Simulation summary

r2SCAN run on K2CdZnP2 (space group P-6m2) finished: Debye temperature Θ_D from the average sound velocity = 301.6 K
SevenNet-0 (machine-learned potential) run on CuSe (copper(II) selenide) (space group F-43m) finished: B_0 = 72 GPa
LDA run on Ge2 Ni1 Ru1 (space group P21/m), +2.4% biaxial strain in the (001) plane, other dimensions held finished: electronic DOS in a window of about ±0.2 eV centered on the Fermi energy = 0.437 states/eV per atom, energy difference ΔE with respect to the unstrained lattice = 19.69 meV per atom, mean in-plane stress (negative in compression) = 9.026 GPa
LDA (VWN) run on W4S7Se (space group P3m1), +2.4% biaxial strain in the (0001) plane finished: calculated E_gap = 0.37 eV
SevenNet-l3i5 (machine-learned potential) run on Fe1 La2 O6 Ti1 (space group R-3), -2% biaxial strain in the (0001) plane finished: volume per atom = 12.4 Å3/atom
PBE run on ScMn4Ni5Sn5 (space group R3m) finished: ΔE_f = -0.17 eV/atom
PET-MAD-S 1.6 (machine-learned potential) run on In4GaAs5 (space group R3m) finished: B_0 = 56 GPa
PBEsol run on Ba2 Hf1 Nb1 O6 (space group P4/mmm) finished: B_0 = 177 GPa
BLYP run on Ge1 In1 Li4 (space group P-6m2) (remark: doubtful: it includes the strain energy of another functional's geometry) finished: ΔE_f = -0.29 eV/atom
PBE+U run on KNiSnO4 (space group Pnma) finished: ΔE_f = -1.48 eV/atom
PBE run on ordered Cd0.5Hg0.5Se (space group P3m1), +1% biaxial strain in the (0001) plane, other dimensions held finished: calculated E_gap = 0.00 eV
PBE run on K2Na2PBr (space group P4mm) finished: volume per atom = 31.7 Å3/atom
PBE run on rhombohedral bismuth finished: volume per atom = 36.8 Å3/atom; vs measured: volume = 35.38 Å³/atom (diffraction)
WC run on Ge2 Si1 Sn3 (space group P3m1) finished: electronic DOS in a window of about ±0.2 eV centered on the Fermi energy = 0.150 states/eV per atom
PBE run on As1 Pd1 Re1 (space group P-62m) finished: mass density = 13.52 g/cm³, avg. NN distance r_NN = 2.648 Å, a-axis length = 7.417 Å, unit cell dimension c = 2.844 Å, mean bond length between the Re site and its 13 nearest neighbours = 2.824 Å
PET-OMAD-S (machine-learned potential) run on Ag2 K1 S4 Sb1 (space group I-42m) (remark: without LO-TO splitting) finished: highest-frequency Γ mode without LO–TO splitting = 358 1/cm
PBE run on ordered Ge0.5Si0.5O2 (space group Cmmm), at 8 GPa finished: conduction-band effective mass = 0.35 mₑ
PET-OMAD-S (machine-learned potential) run on ordered PbS0.5Se0.5 (space group Imma) finished: VRH shear modulus G = 23.87 GPa, Hill-averaged Young's modulus = 61.84 GPa, maximum zone-centre phonon frequency ω_max of the modelled cell = 191.6 1/cm, total-energy difference E − E(ordered P4/mmm) = -4.109 meV per atom, Hill-averaged Poisson ratio = 0.295, polycrystalline longitudinal sound velocity = 3.195 km/s
PBE run on Be12 Ta1 (space group I4/mmm) finished: volume per atom = 8.6 Å3/atom
PBEsol run on Ca1 Mg4 Sc1 (space group R3m), on the lattice of CaMg4Nd finished: avg. NN distance r_NN = 3.229 Å, mean bond length between the Sc site and its 16 nearest neighbours = 3.635 Å
Stillinger-Weber (force field) run on ordered HgS0.5Se0.5 (space group P-4m2), +1% biaxial strain in the (001) plane, other dimensions held finished: lowest zone-center optical phonon frequency (negative if imaginary) = 69.79 1/cm
PBEsol run on O8 Si1 Sn2 Ti1 (space group P3m1) finished: conduction-band effective mass = 0.73 mₑ
PBE+U run on Ba1 O15 Rb4 V5 (space group C2/m) finished: magnetization M = 0.04 μB per atom
PBE run on ordered Ba0.5Sr0.5Al4 (space group Cmmm), -1.6% uniaxial strain along [100] finished: energy difference ΔE with respect to the unstrained lattice = 1.781 meV per atom, uniaxial stress (tension positive) = -1.543 GPa